Computed values

Within PW91, AlC₂Ti in No. 166 is found to have a ΔEf of -0.2 eV atom⁻¹.
Within r2SCAN, Al₃Pt₂ in No. 164 is found to have a V/N of 16 Å^3/atom.
ordered Si₀.₅Ge₀.₂₅Sn₀.₂₅ in No. 115 (-2% (001) biaxial strain) was studied in WC, where its E_strained − E_unstrained equals 7.716 meV per atom and its mean biaxial stress (tension positive) equals -2.593 GPa.
Within WC, AlB2-type B₂Mg in No. 191 is found to have a wavenumber of the lowest-lying optical phonon at the Brillouin zone centre (negative if imaginary) of 356.5 1/cm.
Within SevenNet-0 (machine-learned potential), 1T-PdTe₂ (+1.6% (0001) biaxial strain) is found to have an E_strained − E_unstrained of 2.178 meV per atom and a mean biaxial stress (tension positive) of 0.887 GPa.
SiGe in Imm2 was studied in rSCAN, where its computed Eg^dir equals 0.539 eV.
Within PET-OMat-S (machine-learned potential), AlGeLi in No. 109 is found to have a wavenumber of the lowest-lying optical phonon at the Brillouin zone centre (negative if imaginary) of 37.92 1/cm.
In experiments on unstrained Li3Sb (Fm-3m), the volume is 17.64 Å³/atom (diffraction). Within PBEsol, Li3Sb in Fm-3m (-1.5% uniaxial strain along [111]) is found to have a V/N of 17 Å^3/atom.
Within PBE+D3(BJ), CdCl2 in R-3m (+1.6% uniaxial strain along [11-20]) (remark: without LO-TO splitting) is found to have a highest Γ-point phonon frequency of 223 1/cm.
Measurements on Ru (P63/mmc) at ambient pressure find a band gap of 0 eV (a metal, no gap). Within WC, hcp Ru (under 6 GPa pressure) is found to have a computed band-gap energy of 0.0 eV.
When AsNb (tetragonal, I41md) is measured, the bulk modulus is 179.6 GPa (powder, 300 K, high-pressure XRD). Within PBEsol, AsNb in No. 109 (under 10 GPa pressure) is found to have a bulk modulus B of 220 GPa.
Within PET-MAD-S 1.6 (machine-learned potential), cubic GaSb (under biaxial strain of -3.6% in the (001) plane, other dimensions fixed) is found to have an E_strained − E_unstrained of 28.18 meV per atom and a mean biaxial stress (tension positive) of -4.748 GPa.
SrAlGeH in P3m1 was studied in PBE0@PBE, where its computed band-gap energy equals 1.7 eV.
Within PBEsol, Au5Ag in R32 is found to have a c-axis resistivity–mean free path product of 9.465 10⁻¹⁶ Ω m².
Within r2SCAN, GeMoW in No. 160 is found to have a N(E) within ~0.2 eV of EF of 0.499 states/eV per atom, a mean Fermi speed of 3.761 10⁵ m/s, a modulus of rigidity (Hill average) of 47.73 GPa, a Young's modulus (Voigt–Reuss–Hill average) of 132.5 GPa, an elastic constant C11 of 272.4 GPa and an elastic constant C12 of 138.4 GPa.
NbW₂ in No. 139 was studied in PBEsol (remark: without LO-TO splitting), where its highest Γ-point phonon frequency equals 251 1/cm.
Experimentally, CaTe (Fm-3m) has a bulk modulus of 42 GPa (rock-salt). Within PBEsol, rock-salt CaTe is found to have a bulk modulus B of 41 GPa.
Within PBEsol, CGe₃Si₄ in No. 215 is found to have a V/N of 18 Å^3/atom.
In experiments on unstrained AlAs (zinc blende, F-43m), the electron mass is 0.71 m_e (density-of-states). Within r2SCAN, B3 AlAs (uniaxially strained by -0.5% along [001]) (remark: doubtful: the result may have an error that comes from the set-up or the analysis) is found to have an average electron effective mass of 0.33 m_e.
Experiment gives Cd0.25Zn0.75Se (alloy, F-43m) a band gap of 2.46 eV (film, 15 K, photoluminescence). Within PBEsol, ordered Cd₀.₂₅Zn₀.₇₅Se in No. 8 is found to have a computed band-gap energy of 0.9 eV.
Within PBEsol, ordered ZnS₀.₅Te₀.₅ in No. 156 is found to have a mass density of 5.138 g/cc, an average nearest-neighbor distance of 2.402 Å, a unit cell dimension a of 4.039 Å, a c of 6.645 Å and an average Zn-site bond length (4 nearest neighbors) of 2.485 Å.
Mo2ZrCN2 in P3m1 was studied in PET-OMat-S (machine-learned potential), where its elastic constant C44 equals 47.28 GPa, its Poisson's ratio (Hill) equals 0.374, its longitudinal acoustic velocity (polycrystalline average) equals 6.790 km/s, its polycrystalline transverse sound velocity equals 3.047 km/s and its Debye temperature derived from elastic moduli equals 460.9 K.
AlB3N4 in P-43m (+1.12% shear strain between [110] and [001]) was studied in GFN1-xTB (tight binding), where its E_strained − E_unstrained equals 0.609 meV per atom and its shearing stress equals 2.410 GPa.
Within PBE, CsCl-type LaMg is found to have a N(E) within ~0.2 eV of EF of 1.066 states/eV per atom, a mean Fermi speed of 3.479 10⁵ m/s, a Drude plasma energy ħω_p averaged over directions of 3.817 eV and a directionally averaged resistivity–mean free path product of 14.45 10⁻¹⁶ Ω m².
In experiments on unstrained SeSr (Fm-3m), the volume is 30.23 Å³/atom (diffraction). Within MS2, rock-salt SeSr in No. 225 (uniaxially strained by -0.75% along [001]) is found to have a V/N of 31 Å^3/atom.
Within r2SCAN, MoN₂Nb in No. 25 is found to have a V/N of 10 Å^3/atom.
Experiment gives BPbSc3 (Pm-3m) a = 4.622 Å (diffraction). Within PBEsol, antiperovskite BPbSc₃ is found to have a unit cell dimension a of 4.631 Å, a mass density of 5.901 g/cc and an average nearest-neighbor distance of 2.507 Å.
Within RPBE, AgS₂Ti in No. 164 is found to have a ΔEf of -0.8 eV atom⁻¹.
When BeS (F-43m) at ambient pressure is measured, the bulk modulus is 105 GPa. zinc-blende BeS in F-43m (at 3 GPa) was studied in PBEsol, where its bulk modulus B equals 109 GPa.
Within GW (G0W0 from PBEsol), O3-NaScO2 in R-3m is found to have a computed Eg^dir of 7.011 eV.
In the lab, InAs (F-43m) shows a shear modulus of 30.5 GPa (isotropic average), a Young's modulus of 74 GPa, a C11 of 83.29 GPa, a C12 of 45.3 GPa, a C44 of 39.6 GPa (single crystal, 298 K, adiabatic) and a Poisson's ratio of 0.282 (isotropic average of measured elastic constants). Within PET-OMAD-S (machine-learned potential), zinc-blende InAs in F-43m is found to have a modulus of rigidity (Hill average) of 26.29 GPa, a Young's modulus (Voigt–Reuss–Hill average) of 67.90 GPa, an elastic constant C11 of 76.65 GPa, an elastic constant C12 of 42.99 GPa, an elastic constant C44 of 35.46 GPa and a Poisson's ratio (Hill) of 0.291.
As measured, AlP (F-43m) has an electron mobility of 80 cm²/(V s) (zincblende, 300 K, intrinsic). zinc-blende AlP was studied in PBEsol on HSE06 bands + spin-orbit coupling, where its directionally averaged electron mobility at 300 K equals 521.6 cm² V⁻¹ s⁻¹, its μn (∥ stress, 300 K) equals 521.6 cm² V⁻¹ s⁻¹, its average electron mobility perpendicular to the stress at 300 K equals 521.6 cm² V⁻¹ s⁻¹, its one-third of the trace of the hole mobility tensor at 300 K equals 96.74 cm² V⁻¹ s⁻¹, its μp (∥ stress, 300 K) equals 96.74 cm² V⁻¹ s⁻¹ and its mean hole mobility transverse to the applied stress at 300 K equals 96.74 cm² V⁻¹ s⁻¹.